Simulation summary

BaAg3Ge in I4mm by DFT-LDA => atomic volume 22.1 Å^3/atom
beta-Ga2O3, -0.8% uniaxial strain parallel to [100] by r2SCAN meta-GGA => atomic volume 10.6 Å^3/atom; vs expt.: unstrained Ga2O3 (C2/m): volume = 10.44 Å³/atom (273 K, diffraction)
hexagonal BaAsSi in P-6m2, #187 by vdW-DF3-opt2 => atomic volume 27.6 Å^3/atom
orthorhombic BaSrCdAs2 in Cmc21, #36 by r2SCAN meta-GGA => atomic volume 30.6 Å^3/atom